Calculated properties

Crystal & Symmetry & Method & Incompressibility [GPa] & expt. \\
\hline
ZrN & P63/mmc & r²SCAN & 259 & ZrN (Fm-3m): bulk modulus = 216 GPa (single crystal, from measured single-crystal elastic constants) \\
monoclinic potassium palladium selenide (KPdSe) & P2$_1$/c, #14 & r²SCAN & 27 & - \\
tetragonal sodium strontium tin selenide (NaSr$_4$SnSe$_4$) & I-4, #82 & r²SCAN & 37 & - \\
monoclinic ZnAlSiN$_3$ & P2$_1$, #4 & r²SCAN & 213 & - \\
orthorhombic PdSbO$_4$ & Cmmm, #65 & r²SCAN & 201 & - \\
Sc2InO & Cmcm & r2SCAN+rVV10 & 102 & - \\
hexagonal tantalum platinum carbide (Ta$_2$PtC) & P6$_3$/mmc, #194 & r²SCAN & 270 & - \\
TlBa6Ru4NbO18 & P-3m1 & r2SCAN+rVV10 & 77 & - \\
tetragonal barium titanium oxide (Ba$_4$TiO$_6$) & I4/mmm, #139 & r²SCAN & 96 & - \\
Co2GeSi3 & R-3m & r²SCAN & 176 & - \\
orthorhombic K$_2$Pt$_2$In intermetallic & Immm, #71 & r2SCAN+rVV10 & 52 & - \\
orthorhombic Li$_2$WO$_4$·H$_2$O & Pna2$_1$, #33 & r²SCAN & 28 & - \\